Q: What does PW91 give for the (0001) facet of low quartz (SiO2) (film thickness 9.1 Å)?
A: The calculated electronic band gap is 3.81 eV.
Experimentally, bulk SiO2 (quartz, P3121) has a band gap of 9.0 eV (approximate).

Q: What does HSE03 give for a (001)-oriented PbCl2-type ThS2 surface in #62 (film thickness 12.8 Å)?
A: The calculated electronic band gap is 2.20 eV.

Q: What does HSE06@PBE give for ZrBr3Cl in #1?
A: The calculated electronic band gap is 4.14 eV.

Task: estimate the HSE result for CsI in #225.
Answer: calculated electronic band gap 4.90 eV
In experiments on CsI (Pm-3m), the band gap is 6.14 eV (at 9 K, by three-photon spectroscopy, on a single crystal).

Task: estimate the r²SCAN result for a (11-20)-oriented Ti4C3N surface in #166 (film thickness 4.6 Å).
Answer: calculated electronic band gap 0.00 eV

Q: What does DFT-LDA give for a (10-10)-oriented Al2S3 surface in #167 (film thickness 3.5 Å)?
A: The calculated electronic band gap is 2.84 eV.
As measured, bulk Al2S3 (α, P61) has a band gap of 4.1 eV (300 K).

Q: What does HSE06@PBE give for a (11-20)-oriented GaBAsSb surface in #160 (film thickness 7.6 Å)?
A: The calculated electronic band gap is 1.15 eV.

Q: What does GGA-PBE give for a (10-11)-oriented MgAl4 surface in #166 (film thickness 5.0 Å)?
A: The calculated electronic band gap is 0.00 eV.

Q: What does HSE06@PBE give for a (11-20)-oriented SnSi5 surface in #156 (hydrogen-terminated film, 6.0 Å thick)?
A: The calculated electronic band gap is 2.10 eV.

Task: estimate the GGA-PBE result for InGaZnO4 in #160.
Answer: calculated electronic band gap 1.08 eV
In the lab, InGaZnO4 (R-3m) shows a band gap of 3.27 eV (powder, optical gap).

Q: What does GGA-PBE give for a (010)-oriented Ca2AgSi surface in #38 (film thickness 3.9 Å)?
A: The calculated electronic band gap is 0.00 eV.

Task: estimate the revPBE result for SnSiGe2 in #115 (remark: doubtful: so small a gap may close between the k-points).
Answer: calculated electronic band gap 0.10 eV